{"formula": "tetragonal PTO", "sg": "P4mm, No. 99", "xc": "hybrid DFT (HSE06)", "computed direct gap Eg,dir [eV]": 3.737}
{"formula": "Ti2CuAl", "sg": "I4/mmm, No. 139", "xc": "DFT (PBEsol)", "mean density of states in a window of roughly ±0.2 eV centred on EF [states/eV per atom]": 1.166, "mean carrier speed at the Fermi energy [10⁵ m/s]": 3.220, "c11 [GPa]": 165.2, "c12 [GPa]": 96.24, "c13 [GPa]": 117.1, "c33 [GPa]": 178.8}
{"formula": "Ru2Pt", "sg": "P-3m1, No. 164", "xc": "DFT (PBE)", "mean density of states in a window of roughly ±0.2 eV centred on EF [states/eV per atom]": 1.093, "mean carrier speed at the Fermi energy [10⁵ m/s]": 4.966}
{"formula": "zinc-blende boron phosphide", "case": "-2% uniaxial strain along [111]", "expt.": "unstrained BP (F-43m): volume 11.68 Å³/atom (diffraction)", "xc": "DFT (PBEsol)", "volume per atom [Å³/atom]": 11.3}